tetragonal ZrWO₅ (I4mm) was studied in PBEsol, where its lattice constant a equals 5.303 Å, its c equals 9.725 Å, its density ρ equals 4.312 g/cm^3 and its mean NN distance equals 1.872 Å.
Within PBE, tetragonal ordered Sr₀.₅Ba₀.₅F₂ (P4/mmm) (remark: doubtful) is found to have a harmonic mean of the directional hole effective masses of 3.255 m0.
Within PBEsol, an atomically thin sheet of SnI₂ (keeping the GeI₂ lattice) is found to have a valence band maximum below the vacuum level of 5.43 eV.
tetragonal WAsO₄ (I4₁/a) was studied in PET-OMat-S (machine-learned potential), where its C11 equals 296.6 GPa, its C12 equals 104.8 GPa, its C13 equals 100.3 GPa, its C33 equals 376.3 GPa and its C44 equals 5.18 GPa.
Within PBE+D3(BJ), WMoS4 (P-6m2) (+1% biaxial strain in the (0001) plane) is found to have a wavenumber of the lowest-lying optical phonon at the Brillouin zone centre (negative if imaginary) of 33.56 cm⁻¹ and an average high-frequency dielectric constant of 12.30.
Within PBEsol, orthorhombic CoPd₃Ni₂ (Amm2) ((001)-plane biaxial strain: +3%, cell clamped out of plane) is found to have a density of electronic states g(E) within roughly 0.2 eV on either side of the Fermi level of 1.574 states/eV per atom, a spin polarization around the Fermi energy of -79.21 %, a largest atomic spin magnetic moment of 2.041 Bohr magnetons and a mean biaxial stress (tension positive) of 11.67 GPa.
tetragonal ScSbO₄ (I4₁/amd) was studied in PBEsol, where its C13 equals 109.1 GPa, its C33 equals 304.1 GPa, its C44 equals 56.67 GPa, its VRH Poisson's ratio equals 0.390, its isotropic aggregate VP equals 6.325 km s⁻¹ and its transverse elastic wave velocity in the polycrystal equals 2.691 km s⁻¹.
Within PBE, hexagonal Cd₃B₂Sn₃C₂ (P6̄m2) (+0.8% (0001) biaxial strain) (remark: doubtful) is found to have a density of electronic states g(E) within roughly 0.2 eV on either side of the Fermi level of 0.235 states/eV per atom.
Within PBEsol, Ta2SiGe (Pmm2) (+1.5% uniaxial strain along [010]) is found to have a maximum first-shell bond length around tantalum of 3.152 Å and an average Poisson strain of -0.599 %.
Within PET-MAD-S 1.6 (machine-learned potential), μ-Nb₇Co₆ (+2% (0001) biaxial strain) is found to have a mean atomic volume of 14.6 A^3/atom.
Within PET-OMAD-S (machine-learned potential), monoclinic GaAl₂ (C2/c) (P = 12 GPa) is found to have a mean atomic volume of 14.6 A^3/atom.
monoclinic HfZrCN (P2/m) was studied in PBEsol, where its lattice constant a equals 5.619 Å, its length of lattice vector b equals 3.241 Å, its c equals 5.620 Å, its density ρ equals 10.18 g/cm^3, its mean NN distance equals 2.289 Å and its angle between the a and c axes of the conventional cell equals 109.5 °.
Li3As (P63/mmc) was studied in PET-OMat-S+D3(BJ) (machine-learned potential), where its mean atomic volume equals 14.8 A^3/atom. In the lab, it shows a volume of 16.27 Å³/atom (diffraction).
hexagonal ZrFeP (P6̄2m) was studied in SevenNet-l3i5 (machine-learned potential), where its C44 equals 105.5 GPa, its VRH Poisson's ratio equals 0.364, its isotropic aggregate VP equals 6.684 km s⁻¹, its transverse elastic wave velocity in the polycrystal equals 3.088 km s⁻¹ and its Debye temperature from elastic constants equals 427.6 K.
Within PBEsol, rhombohedral CdSnPAs (R3m) (-2.4% [0001] uniaxial strain, lateral dimensions fixed) is found to have a density of electronic states g(E) within roughly 0.2 eV on either side of the Fermi level of 0.221 states/eV per atom, a Fermi velocity averaged over the Fermi surface of 3.727 10⁵ m/s, a strain energy Es of 4.824 meV/atom and a uniaxial normal stress (compression negative) of -2.311 GPa.
trigonal ordered TiS₁.₅Se₀.₅ (P3m1) was studied in PBE+D3(BJ), where its density of electronic states g(E) within roughly 0.2 eV on either side of the Fermi level equals 0.234 states/eV per atom.
WC-type NbN was studied in WC, where its mean atomic volume equals 10.7 A^3/atom. Experiment gives it a volume of 10.44 Å³/atom (diffraction).
Within r2SCAN, rhombohedral ScGaAl₂O₆ (R3) is found to have a mean atomic volume of 9.5 A^3/atom.
Within PBEsol, an atomically thin sheet of ordered Zr₀.₅Ti₀.₅Se₂ (-1% in-plane biaxial strain) is found to have a mean NN distance of 2.569 Å, a geometric thickness (center to center of the outermost atoms) of 3.215 Å, a d_min(Ti–first shell) of 2.553 Å and a maximum first-shell bond length around titanium of 2.554 Å.
Within MS2, an atomically thin sheet of MnI₂ (remark: doubtful) is found to have an average electron effective mass of 0.97 m0.
Within r2SCAN, rhombohedral MgTi (R3̄m) is found to have a density of electronic states g(E) within roughly 0.2 eV on either side of the Fermi level of 0.752 states/eV per atom and a Fermi velocity averaged over the Fermi surface of 2.731 10⁵ m/s.
Within r2SCAN, Al4P3As (Amm2) (+2.4% uniaxial strain along [010]) is found to have a harmonic mean of the directional hole effective masses of 0.367 m0, a strain energy Es of 4.792 meV/atom and a uniaxial normal stress (compression negative) of 3.005 GPa.
Within PBE+D3(BJ), monoclinic ZrPtS₄ (P2/m) ([010]–[001] shear strain: +4.5%) is found to have a strain energy Es of 4.485 meV/atom and a shear stress of 1.623 GPa.
Within Stillinger-Weber (force field), HgZn3S4 (P-4m2) is found to have a wavenumber of the lowest-lying optical phonon at the Brillouin zone centre (negative if imaginary) of 53.94 cm⁻¹.
Within MACE-MPA-0 (machine-learned potential), monoclinic ordered Ga₀.₈₇₅Al₀.₁₂₅P₀.₇₅Sb₀.₂₅ (Pm) (-2% (001) biaxial strain) is found to have a mean atomic volume of 22.5 A^3/atom.
Within WC, cubic PtAl₂ (Fm3̄m) (keeping the PtIn₂ lattice) is found to have a computed band gap of 0.00 eV.
triclinic SnGeSb₂Te₅ (P1) (P1 ordering, 56% unlike pairs) was studied in r2SCAN (remark: doubtful: so small a gap may close between the k-points), where its computed band gap equals 0.05 eV.
Within PBE, Cd2ZnTe3 (I-4m2) is found to have a bulk modulus B of 38 GPa.
monoclinic ordered Sr₀.₅Ca₀.₅Ni₂As₂ (C2/m) (+1% strain applied along the [100] axis) was studied in PBEsol, where its lattice constant a equals 10.87 Å, its length of lattice vector b equals 4.073 Å, its c equals 8.155 Å, its density ρ equals 6.595 g/cm^3, its mean NN distance equals 2.498 Å and its d_min(As–first shell) equals 2.323 Å.
tetragonal CaTiB₄C₄ (P4/m) was studied in PET-OMat-S (machine-learned potential), where its G_VRH equals 100.4 GPa, its E_VRH equals 249.8 GPa, its C11 equals 502.8 GPa, its C12 equals 242.3 GPa, its C13 equals 20.55 GPa and its C33 equals 179.9 GPa.
beta-SnS (+0.8% strain applied along the [001] axis) was studied in PBE0@PBE (remark: doubtful), where its computed band gap equals 1.31 eV. When unstrained SnS (orthorhombic layered, Pnma) is measured, the band gap is 1.15 eV (80 K, optical absorption).
Within revTPSS, rock-salt TiC (Fm3̄m) (P = 6 GPa) is found to have a mean atomic volume of 9.9 A^3/atom. Experiment gives TiC (Fm-3m) at ambient pressure a volume of 10.13 Å³/atom (diffraction).